Computed values

Compound & Space group & lab value & Method & Remark & ΔE_f [eV per atom] \\
\hline
Nb6RhGa & #200 & - & BLYP & doubtful: it includes the strain energy of another functional's geometry & -0.18 \\
Ti3Si5C8 & #156 & - & DFT (PBEsol) & - & -0.13 \\
PbGe4 & #160 & - & DFT (PBEsol) & - & 0.17 \\
ScAgSn & #38 & - & r2SCAN meta-GGA & - & -0.44 \\
YCuAl5 & #123 & - & LAK & doubtful: it includes the strain energy of another functional's geometry & -0.25 \\
HgSnSbBi & #160 & - & r2SCAN meta-GGA & - & 0.12 \\
Cs2Li4PSb & #25 & - & HSE06 hybrid DFT & - & -0.62 \\
BaInSb & P3m1 & - & DFT (PBEsol) & - & -0.68 \\
Mg6RhIn2 & #189 & - & r2SCAN meta-GGA & - & -0.25 \\
CaYNO & #123 & - & HSE06 hybrid DFT & - & -2.41 \\
Sc2ZrZnN & #123 & - & HSE06 hybrid DFT & doubtful: it includes the strain energy of another functional's geometry & -1.02 \\
ZrPtPdZn & #119 & - & BLYP & - & -0.79 \\
Ag3NiAl4 & #123 & - & HSE06 hybrid DFT & - & -0.18 \\
YRhBC & #129 & - & SOGGA11 & - & -0.70 \\
TaNbSi4 & Cm & - & DFT (PBEsol) & - & -0.16 \\
Zn4NiAu & #123 & - & HSE06 hybrid DFT & - & -0.19 \\
AgBO2 & I-42d & - & r2SCAN meta-GGA & - & -1.55 \\
In3Al2P2Sb3 & R3m & - & DFT-LDA & - & -0.12 \\
Zr4S5Se3 & #8 & - & rVV10 & - & -1.38 \\
Cs6B2S5O & #6 & - & r2SCAN meta-GGA & - & -1.37 \\
In4As3P & #221 & - & r2SCAN+D4 & - & -0.14 \\
KLiTa2O6 & Pmm2 & - & DFT-LDA & doubtful: it includes the strain energy of another functional's geometry & -3.03 \\
PdIn & #194 & PdIn (Pm-3m): formation enthalpy = -122.8 kJ/mol (powder, 320 K, liquid-tin solution calorimetry) & TM & - & -0.38 \\
GaAl3As2BiSb & Cm & - & PET-OMat-S (machine-learned potential) & - & -0.19 \\